tetragonal K2LaTa2O7 (I4/mmm, No. 139)
functional: DFT-r2SCAN
elastic shear modulus: 53 GPa
modulus of elasticity in tension: 137 GPa

rhombohedral Hf2CO (R-3m, No. 166)
functional: DFT-r2SCAN
elastic shear modulus: 123.8 GPa
modulus of elasticity in tension: 313 GPa

cubic Sr2CoTaO6 (Fm-3m, No. 225)
functional: r2SCAN+U
elastic shear modulus: 121 GPa
modulus of elasticity in tension: 300 GPa

tetragonal V3Zn5Al4 (I4/mmm, No. 139)
functional: DFT-r2SCAN
elastic shear modulus: 87 GPa
modulus of elasticity in tension: 211 GPa

tetragonal LaRh2As2 (P4/nmm, No. 129), without spin polarization
functional: DFT-r2SCAN
elastic shear modulus: 50 GPa
modulus of elasticity in tension: 135 GPa

rhombohedral Gd2CSe (R-3m, No. 166)
functional: DFT-r2SCAN
elastic shear modulus: 67 GPa
modulus of elasticity in tension: 163 GPa

YTa2Ni9 (R-3m)
functional: DFT-r2SCAN
elastic shear modulus: 92 GPa
modulus of elasticity in tension: 240 GPa

hexagonal HfBeSi (P6_3/mmc, No. 194)
functional: DFT-PBE
elastic shear modulus: 118.5 GPa
modulus of elasticity in tension: 280 GPa

monoclinic NiPdGe2 (P2_1/m, No. 11)
functional: DFT-r2SCAN
elastic shear modulus: 55 GPa
modulus of elasticity in tension: 147 GPa

tetragonal La2ReO5 (I4/m, No. 87)
functional: DFT-r2SCAN
elastic shear modulus: 61 GPa
modulus of elasticity in tension: 160 GPa

hexagonal VNiP (P-62m, No. 189)
functional: DFT-r2SCAN
elastic shear modulus: 117 GPa
modulus of elasticity in tension: 295 GPa

hexagonal TiS (P-6m2, No. 187)
functional: DFT-r2SCAN
elastic shear modulus: 107 GPa
modulus of elasticity in tension: 259 GPa

hexagonal GdPdCd (P-62m, No. 189)
functional: DFT-r2SCAN
elastic shear modulus: 26 GPa
modulus of elasticity in tension: 70 GPa

trigonal Au4Ti5N4 (P-3m1, No. 164)
functional: DFT-r2SCAN
elastic shear modulus: 76.9 GPa
modulus of elasticity in tension: 204 GPa

trigonal Sr4Ag2C6Se5 (P321, No. 150)
functional: r2SCAN+rVV10
elastic shear modulus: 37 GPa
modulus of elasticity in tension: 94 GPa

half-Heusler HfCoSb
functional: DFT-r2SCAN
elastic shear modulus: 92 GPa
modulus of elasticity in tension: 229 GPa
expt.: Young's modulus = 192 GPa (sound velocities)

Heusler Ni2ZrIn (Fm-3m, No. 225)
functional: DFT-r2SCAN
elastic shear modulus: 58.8 GPa
modulus of elasticity in tension: 157 GPa

Li6Mg4O7 (R-3m)
functional: DFT-r2SCAN
elastic shear modulus: 99 GPa
modulus of elasticity in tension: 235 GPa

hexagonal TbMgAg (P-62m, No. 189)
functional: DFT-PBE
elastic shear modulus: 16 GPa
modulus of elasticity in tension: 45 GPa

orthorhombic V5SnC3 (Pmn2_1, No. 31)
functional: DFT-PBE
elastic shear modulus: 107 GPa
modulus of elasticity in tension: 271 GPa

tetragonal MgNiO2 (P4/mmm, No. 123)
functional: DFT-r2SCAN
elastic shear modulus: 122 GPa
modulus of elasticity in tension: 301 GPa

orthorhombic Li4La3Ge4 (Immm, No. 71)
functional: DFT-r2SCAN
elastic shear modulus: 42 GPa
modulus of elasticity in tension: 101 GPa

NiAs-type NiSe
functional: DFT-r2SCAN
elastic shear modulus: 42 GPa
modulus of elasticity in tension: 110 GPa

AcAl2Si2 (I4/mmm)
functional: DFT-r2SCAN
elastic shear modulus: 27 GPa
modulus of elasticity in tension: 71 GPa

hexagonal TiFeSi (P-62m, No. 189)
functional: DFT-r2SCAN
elastic shear modulus: 99 GPa
modulus of elasticity in tension: 247 GPa

monoclinic BaAs2O6 (C2/c, No. 15)
functional: DFT-r2SCAN
elastic shear modulus: 36.4 GPa
modulus of elasticity in tension: 93 GPa

rhombohedral SrPbU2O8 (R-3m, No. 166)
functional: r2SCAN+rVV10
elastic shear modulus: 51 GPa
modulus of elasticity in tension: 137 GPa

tetragonal HoThAsS (P4/mmm, No. 123)
functional: DFT-r2SCAN
elastic shear modulus: 52 GPa
modulus of elasticity in tension: 134 GPa

Mo2FeB2 (Immm)
functional: DFT-r2SCAN
elastic shear modulus: 186 GPa
modulus of elasticity in tension: 459 GPa

tetragonal Ni3Os2Ir4 (P4/mmm, No. 123)
functional: DFT-r2SCAN
elastic shear modulus: 173 GPa
modulus of elasticity in tension: 442 GPa

tetragonal ThB2C2 (P4/mbm, No. 127)
functional: DFT-r2SCAN
elastic shear modulus: 145 GPa
modulus of elasticity in tension: 353 GPa

cubic CrCoBe4 (F-43m, No. 216)
functional: DFT-r2SCAN
elastic shear modulus: 153 GPa
modulus of elasticity in tension: 349 GPa